First-principles data

formula & space group & system & method & remark & result & experimental value \\
\hline
γ′-AlNi3 & Pm-3m & - & EAM (force field) & - & ΔH_mix from the Fm3̄m end members Al and Ni -454.0 meV per atom & - \\
ZrNbSi2 & R-3m & (11-20) surface, 5.6 Å film & PBE & - & average DOS within approximately ±0.2 eV of the Fermi level 0.778 states/eV per atom & - \\
SnGe3Se4 & Pm-3m & - & rev-vdW-DF2 & - & highest Γ-point phonon frequency of the simulation cell 137.2 cm-1 & - \\
quartz-type germanium(IV) oxide & - & (0001)-oriented surface, 5.7 Å slab & PBE0@PBE & - & calculated bandgap energy 4.6 eV & bulk GeO2 (hexagonal, quartz type, P3121): band gap = 6.6 eV \\
Bi₂SeS₂ & Pm & - & PBEsol+D3(BJ) & - & calculated bandgap energy 0.4 eV & - \\
wurtzite gallium monoarsenide & P6₃mc & point defect Sc_Ga, 1 of 24 replaced & LDA & doubtful: it includes the strain energy of another functional's geometry & ΔE_sub -0.6 eV & - \\
ordered Si₁.₅Ge₁.₅N₄ & C2 & - & MACE-MPA-0 (machine-learned potential) & - & bulk modulus 210 GPa & - \\
chalcopyrite silver gallium ditelluride & - & - & r2SCAN & - & formation energy per atom -0.4 eV/atom & formation enthalpy = -140.2 kJ/mol \\
LaRhSn & P6̄2m & - & r2SCAN & doubtful: it includes the strain energy of another functional's geometry & formation energy per atom -0.9 eV/atom & - \\
PtNiGeSi & Pmc21 & (010) surface, 17.7 Å film & PBEsol & - & average DOS within approximately ±0.2 eV of the Fermi level 0.405 states/eV per atom & - \\
CuPt-ordered Ga₀.₅Al₀.₅As & - & (112̄0)-oriented surface, 8.1 Å slab & HSE06@PBE & - & calculated min. direct gap 2.161 eV & - \\
ordered Mg₀.₅Zn₀.₅O & Cmmm & (010)-oriented surface, 7.9 Å slab & PBE+D3 & - & work function 4.7 eV & - \\
cupric telluride & Fm3̄m & (110)-oriented surface, 9.5 Å slab & PBE+D3(BJ) & - & E_surf 0.9 J m-2 & - \\
muriate of potash & - & (001)-oriented surface, 9.4 Å slab & PBE0@PBE & - & calculated min. direct gap 6.987 eV & bulk KCl (Fm-3m): band gap = 8.5 eV \\
zinc tin nitride & R3m & - & PBEsol & - & calculated bandgap energy 0.0 eV & - \\
Al₃PAs₂ & I4̄m2 & (100)-oriented surface, 9.9 Å slab & HSE06 & - & calculated min. direct gap 1.765 eV & - \\
Cd₇HgSe₆Te₂ & Amm2 & point defect I_Se (site 4 of 4), 1 of 12 replaced & r2SCAN & - & calculated widest band gap in the vicinity of the Fermi level 0.572 eV; calculated E_gap (HOMO-LUMO) 0.000 eV & - \\
epsilon-indium(II) selenide & - & nanosheet, thickness of 3 layers & HSE06@PBE & - & calculated min. direct gap 1.430 eV & InSe (P-6m2): optical gap = 1.9 eV (film, 2 layers, 300 K, photoluminescence) \\
vacancy-ordered double perovskite cesium hexabromostannate(IV) & Fm3̄m & point defect Se_Br, with 4.17% selenium & HSE06 & - & calculated E_gap (HOMO-LUMO) 1.325 eV; net μ_spin per cell 1 μB; maximum local spin moment 0.533 μB & - \\
Ti₂BC & P2₁/m & - & PBEsol & - & minimum optical phonon frequency ω_min at the Γ point (imaginary modes negative) 212.6 cm-1 & - \\
HfNb₃Al₂C₂ & P3m1 & point defect Va_Al⁰ (next to 6 Al and 6 Nb), 32-atom supercell & PBE & - & average DOS within approximately ±0.4 eV of the Fermi level 0.406 states/eV per atom & - \\
TaRu2Al & P4/mmm & (110) surface, 6.5 Å film & PBE & - & work function 4.7 eV & - \\
TaWMo & Fmm2 & (010)-oriented surface, 6.8 Å slab & PBE & - & calculated bandgap energy 0.0 eV & - \\
GeSb₂S₂Te₂ & R3m & nanosheet, 1L & HSE06 & doubtful & ionisation energy 6.7 eV & - \\
brookite TiO2 & Pbca & (010) surface, 9.2 Å film & LDA & - & ionisation energy 8.2 eV & TiO2 (anatase, I41/amd): ionisation energy = 7.3 eV (valence band maximum relative to vacuum) \\
ScIn₂AlN₄ & Cm & (010)-oriented surface, 6.8 Å slab & PBEsol & - & CBM depth below vacuum 3.6 eV & - \\
ordered ZrS₁.₅Se₀.₅ & P3m1 & point defect Se_S⁰ (site 2 of 3), 24-atom supercell, elemental reference states & r2SCAN & doubtful: it includes the strain energy of another functional's geometry & E_f 0.3 eV & - \\
ordered Sc₀.₅Al₀.₅N & R3̄m & point defect Hᵢ⁰, 28-atom supercell, elemental reference states & PBE & doubtful: it includes the strain energy of another functional's geometry & E_f 2.1 eV & - \\
RuNi & R3̄m & - & PBEsol & - & average DOS within approximately ±0.2 eV of the Fermi level 1.324 states/eV per atom; average Fermi velocity 3.621 10⁵ m/s & - \\
TiAl₂ & Cmmm & - & PBE & - & cell parameter a 3.933 Å; cell length b 12.15 Å; unit cell dimension c 4.009 Å; volumetric mass density 3.529 g/cm^3; ⟨dNN⟩ 2.732 Å; smallest interatomic separation 2.718 Å & a = 3.959, b = 12.094, c = 4.032 Å (diffraction, on the paper's own axes); TiAl2 (I41/amd): density = 3.512 g/cm³ (X-ray density) \\
HfTiN & Pmn2₁ & - & PBEsol & - & mean atomic volume 14 Å³ per atom & - \\
FeTeS & Pmn21 & (100) surface, 3.6 Å film & PBEsol & doubtful & work function 4.8 eV & - \\